tetragonal HfZrO4 (hafnium zirconate) (P-421m, tetragonal)
functional: PBEsol
V/N: 12.6 A^3/atom

orthorhombic Au1 Cu1 Sb1 (Pmm2, orthorhombic)
functional: PET-OMat-S (machine-learned potential)
V/N: 19.1 A^3/atom

α-quartz germanium(IV) oxide
functional: rigid-ion Morse (force field)
V/N: 16.6 A^3/atom
expt.: volume = 13.53 Å³/atom (diffraction)

Na3In2CoO6 (C2/m)
functional: MACE-MPA-0 (machine-learned potential)
V/N: 12.2 A^3/atom

orthorhombic B2 Co1 Fe1 (Pmc21, orthorhombic)
functional: SevenNet-l3i5 (machine-learned potential)
V/N: 7.9 A^3/atom

monoclinic C1 Cl2 N2 Sr2 (C2/m, monoclinic)
functional: revPBE
V/N: 22.7 A^3/atom
expt.: volume = 20.98 Å³/atom (diffraction)

orthorhombic Si4 Ta1 Ti1 (F222, orthorhombic)
functional: PET-OMat-S (machine-learned potential)
V/N: 14.4 A^3/atom

trigonal Ag2 Li1 (P-3m1, trigonal)
functional: PBEsol
V/N: 16.0 A^3/atom

orthorhombic Ge1 O4 Si1 (Cmmm, orthorhombic)
functional: PBE
V/N: 8.9 A^3/atom

Ti4N4SO (Cm)
functional: PBEsol
V/N: 16.6 A^3/atom

rhombohedral Br1 K1 O3 (R3m, rhombohedral)
functional: PBE
V/N: 18.7 A^3/atom
expt.: volume = 16.95 Å³/atom (diffraction)

orthorhombic Ba1 Bi1 Sr1 (Imm2, orthorhombic)
functional: MACE-MPA-0 (machine-learned potential)
V/N: 42.6 A^3/atom

monoclinic Ag1 Cu1 P8 Sn4 Tl2 (C2, monoclinic)
functional: PBEsol
V/N: 24.2 A^3/atom

rhombohedral Al1 Ga3 Lu4 O12 (R3, rhombohedral)
functional: PBE
V/N: 11.7 A^3/atom

InVSe4 (P2/m)
functional: PBE+D3(BJ)
V/N: 22.0 A^3/atom

tetragonal Au6 Mo1 Pt6 W3 (I4mm, tetragonal)
functional: PBE
V/N: 16.5 A^3/atom

trigonal Cr2 N1 P3 W2 (P3m1, trigonal)
functional: PBE
V/N: 12.7 A^3/atom

orthorhombic K1 Rb1 S3 (Cmc21, orthorhombic)
functional: PBEsol
V/N: 27.5 A^3/atom

GeSi2N4 (Pm)
functional: MACE-MPA-0+D3(BJ) (machine-learned potential)
V/N: 11.0 A^3/atom

orthorhombic Ge2 Hf1 Si2 Ti1 (F222, orthorhombic)
functional: r2SCAN+rVV10
V/N: 15.8 A^3/atom

InGaAl2O6 (R3)
functional: SevenNet-0 (machine-learned potential)
V/N: 10.6 A^3/atom

zinc-blende ZnTe
functional: PBE
V/N: 29.3 A^3/atom
expt.: volume = 28.08 Å³/atom (diffraction)

Li5In4 (P-3m1)
functional: PBEsol
V/N: 18.7 A^3/atom

alpha-germanium(II) telluride
functional: SevenNet-l3i5 (machine-learned potential)
V/N: 28.4 A^3/atom
expt.: GeTe (Fm-3m): volume = 27.16 Å³/atom (diffraction)